At the hybrid DFT (HSE06) level, the (110) surface of BN in F-43m (7.6 Å film) shows an ionization potential of 7.50 eV.
At the DFT (PBE) level, a sheet of SnSe2 (under +0.5% of biaxial strain in its plane) shows an ionization potential of 6.10 eV.
According to DFT (PBEsol), vanadium on the zirconium site (next to 4 S and 4 Se) in a sheet of ZrSeS2 (1 in 8) (remark: doubtful) has an ionization potential of 5.16 eV.
At the DFT (PBEsol) level, a monoclinic NbInO4(001) slab in P2/c (7.7 Å film) shows an ionization potential of 6.62 eV.
According to AM05, a cubic HfNF(110) slab in F-43m (12.7 Å film) has an ionization potential of 4.80 eV.
According to DFT (r2SCAN), a (010) film of Hg2CdTe3 (about 14 Å thick ({110} on the underlying cubic axes)) has an ionization potential of 5.24 eV.
According to HSE03, a rhombohedral Al5PAs4(11-20) slab in R3m (4.0 Å film) has an ionization potential of 6.09 eV.
In experiments on the (110) surface of ZnS (F-43m), the ionisation energy is 7.5 eV ((110) face, photoemission). According to DFT (PBE), the (110) surface of zinc-blende ZnS in F-43m (7.6 Å film) has an ionization potential of 6.06 eV.
According to PBE+D3, the (11-20) surface of Zn2AsBr in R3m (6.1 Å film) has an ionization potential of 5.33 eV.
At the vdW-DF2 level, a chalcopyrite GaInP2(110) slab (4.0 Å film) shows an ionization potential of 5.62 eV.
Experiment gives ZrS2 (P-3m1) an ionisation energy of 6.9 eV (single crystal, (001) face, photoemission threshold). At the HSE06@PBE level, a sheet of trigonal ZrS2 in P-3m1 (5 layers) shows an ionization potential of 6.77 eV.
According to DFT (PBEsol), an orthorhombic GeSi2(010) slab in Imm2 (11.7 Å film, hydrogen-capped) has an ionization potential of 4.53 eV.
At the HSE06@PBE level, an orthorhombic NbGaO4(010) slab in Cmmm (6.7 Å film) shows an ionization potential of 8.47 eV.
Experiment gives TlI (Cmcm) an ionisation energy of 5.6 eV (photoelectric emission). According to r²SCAN+rVV10, a sheet of yellow TlI (3 layers) has an ionization potential of 5.30 eV.
At the PBE0@PBE level, an orthorhombic GeSiO4(010) slab in Cmmm (12.3 Å film) shows an ionization potential of 9.54 eV.
According to DFT (PBEsol), a monoclinic GeSi2N4(010) slab in P2_1/m (5.9 Å film) has an ionization potential of 6.23 eV.
According to DFT (r2SCAN), the (010) face of diaspore (HAlO2) (7.1 Å film) has an ionization potential of 6.82 eV.
At the revPBE level, a monoclinic GeSiN2O(100) slab in P2_1 (14.5 Å film) shows an ionization potential of 6.61 eV.
According to DFT (PBEsol), an orthorhombic PbNa2O2(010) slab in P2_12_12_1 (6.8 Å film) has an ionization potential of 3.75 eV.
According to RPBE+D3, a (010) film of ZnHg2Te3 (about 13 Å thick ({110} on the underlying cubic axes), with Se for the outermost Te) has an ionization potential of 4.89 eV.
According to DFT (PBEsol), a N_O center (site 3 of 3) in a sheet of SbAsO4 (1 in 16) has an ionization potential of 6.65 eV.
At the PBE+D3 level, a β-NaFeO2-type MgSiN2(100) slab (10.6 Å film) shows an ionization potential of 4.86 eV.
At the DFT (PBEsol) level, the (111) face of diamond (C) (10.3 Å film, hydrogen-capped) shows an ionization potential of 3.59 eV.
At the rev-vdW-DF2 level, the (11-20) surface of AlBN2 in R3m (4.3 Å film) shows an ionization potential of 5.00 eV.
At the HSE06@PBE level, a tetragonal Na4H3F(110) slab in P4/mmm (11.8 Å film) shows an ionization potential of 5.06 eV.
According to HSE06+D3(BJ), a NaCl-type SrTe(110) slab (9.5 Å film) has an ionization potential of 4.77 eV.
According to DFT (PBE), the (11-20) surface of InAlNSb in P3m1 (3.9 Å film) has an ionization potential of 5.08 eV.
According to rev-vdW-DF2, a sheet of orthorhombic In2Te5 in Cmc2_1 (2 layers) has an ionization potential of 5.15 eV.
According to DFT (LDA), a sheet of Mo2SeTe3 in P21/m (1 layer) (remark: doubtful) has an ionization potential of 5.26 eV.
At the DFT (PBEsol) level, a rock salt MgSe(001) slab in Fm-3m (5.4 Å film) shows an ionization potential of 5.61 eV.
According to PBEsol+D3(BJ)+SOC, a sheet of Janus SnSSe in P3m1 (2 layers) (remark: doubtful) has an ionization potential of 6.21 eV.
At the PBE+D3(BJ) level, the (10-10) surface of wurtzite BP in P63mc (5.5 Å film) shows an ionization potential of 5.43 eV.